r2SCAN+D3(BJ) gives C6I2N4S2 (space group P2_1/c) (at 6 GPa) a lattice constant a of 3.615 Å, a lattice constant b of 7.165 Å, a lattice constant c of 15.64 Å, a density of 3.726 g/cm³ and a mean distance to the nearest neighbour of 1.487 Å.

rVV10 gives C2H8MgN2O4S2 (space group P21/c) (remark: doubtful) a hole mass (harmonic mean over directions) of 3.138 m_e.

DFT-r2SCAN predicts that Mn4Sb2AsP (space group P-3m1) has a formation energy of -0.21 eV/atom.

DFT-PBEsol predicts that Cd2CrAl3O8 (space group R-3m) (+3.38% shear strain between [11-20] and [0001]) has a largest spin moment on one atom of 2.412 μB, an energy relative to the unstrained cell of 2.158 meV/atom and a shear stress of 1.909 GPa.

PBEsol+DMFT gives Fe3MnC4 (space group Pmm2) (keeping the MnFe3B4 lattice) (remark: doubtful: a control may not isolate what it is meant to, or may not be quite as described) a largest lasting moment of a d shell in the paramagnet of 1.376 μB and a largest instantaneous moment of a d shell of 2.282 μB.

DFT-PBEsol gives BiAu4In2Sb (space group Amm2) ([010] axis strained uniaxially by +0.8%) a volume of 21.8 Å³/atom.

BEEF-vdW gives ordered PbMgS0.5Se1.5 (space group P4mm) a theoretical band gap of 1.16 eV.

evGW0@r2SCAN predicts that Ge2SeTe (space group Pmn21) (-1.2% biaxial strain in the (010) plane) has a theoretical band gap of 0.49 eV.

DFT-HSE06 predicts that ordered Rb2Zn0.5Cd0.5Si0.5Sn0.5 (space group Cm) has a mean distance from the Si site to its 2 nearest neighbours of 2.465 Å.

MS0 gives Y2RePt3Si4 (space group P-4m2) a formation energy of -0.94 eV/atom.

DFT (LDA) gives ordered CdS0.25Se0.5Te0.25 (space group Pmm2) (at 2 GPa) a volume of 27.0 Å³/atom.

DFT-PBEsol gives a two-dimensional crystal of PtNbSe2Te2 a density of states within about 0.2 eV of the Fermi level of 0.603 states/eV per atom.

r2SCAN+D3(BJ) gives Kr (space group P63/mmc) a hole mass (harmonic mean over directions) of 2.256 m_e.

DFT-r2SCAN predicts that AlCo2Zr (space group Pm-3m) has a density of states within about 0.4 eV of the Fermi level of 0.431 states/eV per atom, a spin polarisation near the Fermi level of 34.48 % and a largest spin moment on one atom of 0.980 μB.

Experiment gives unstrained LuAuSi (P-6m2) a = 4.267 Å (single crystal, single-crystal diffractometry). DFT-r2SCAN predicts that LuAuSi (space group P-6m2) (+2.25% uniaxial strain along [0001]) has a lattice constant a of 4.261 Å, a lattice constant c of 7.367 Å, a density of 11.47 g/cm³, a mean distance to the nearest neighbour of 2.649 Å, a shortest distance from Lu to its first shell of neighbours of 2.935 Å and a longest distance from Lu to its first shell of neighbours of 3.683 Å.

DFT-PBEsol predicts that GaCdInF6 (space group P312) has a formation energy of -2.24 eV/atom.